| formula | space group | system | method | remark | result | measured |
|---|---|---|---|---|---|---|
| LaYSb2B2N2 | P4mm | - | HSE06 hybrid DFT | - | density of states N(E) averaged over approximately EF ± 0.2 eV 0.231 states/eV per atom | - |
| Sb1 Sc1 Se1 | P4/nmm | - | DFT-LDA | - | average volume per atom 22.8 A^3/atom | - |
| Ga1 N5 Sc4 | I4/m | - | DFT (PBEsol) | - | harmonic mean of the directional hole effective masses 0.390 m_0 | - |
| Ca1 O4 Y2 | Cmcm | - | r2SCAN meta-GGA | - | ε(0) 26.6 | - |
| Ga3 In1 Sb5 Ti1 | R3m | - | HISS | - | net spin moment 0.10 μ_B/atom | - |
| inverse Heusler Fe2NiSi | - | - | DFT (PBEsol) | - | calculated bandgap energy 0.00 eV | - |
| Ba1 La2 O6 Ti1 | R3 | - | r2SCAN meta-GGA | - | θD from the mean sound velocity 320.6 K | - |
| Al3 In3 P5 Sb1 | Cm | - | HISS | - | calculated Eg^dir 1.933 eV; harmonic mean of the directional hole effective masses 0.317 m_0 | - |
| FrScO2 | I-42d | - | HSE06 hybrid DFT | - | calculated Eg^dir 4.617 eV; harmonic mean of the directional hole effective masses 1.608 m_0; polycrystalline shear modulus in the Voigt-Reuss-Hill approximation 14.60 GPa; Hill Young's modulus EH 39.82 GPa; elastic stiffness coefficient c11 90.68 GPa; elastic stiffness coefficient c12 22.26 GPa | - |
| Br6 Li1 Rb2 Rh1 | P-3m1 | +2% strain applied along the [11-20] axis | DD-r²SCANH | - | calculated Eg^dir 4.355 eV | - |
| Br2 O1 Os1 | Immm | - | rVV10 | - | heat of formation -0.76 eV/atom | - |
| Ge1 Ni1 Pd1 | P4/nmm | - | DFT (PBEsol) | without LO-TO splitting | highest Γ-point phonon frequency 297 cm⁻¹ | - |
| Nb4VN5 | Amm2 | - | HISS | - | calculated bandgap energy 0.00 eV | - |
| Br4 Hg1 Pb1 Tl2 | C2/m | -0.75% (010) biaxial strain | r2SCAN meta-GGA | - | average volume per atom 34.3 A^3/atom | - |
| Ta2AlCo5 | C222 | - | OFR2 | - | density of states N(E) averaged over approximately EF ± 0.2 eV 0.836 states/eV per atom; spin polarization P close to the Fermi level -37.07 %; largest on-site spin moment 1.089 μB | - |
| Ga2 Se2 Te1 | I41md | -1.5% (110) biaxial strain | HSE06 hybrid DFT | - | average volume per atom 29.0 A^3/atom | unstrained Ga2 Se2 Te1 (I41md): volume 28.26 Å³/atom (diffraction) |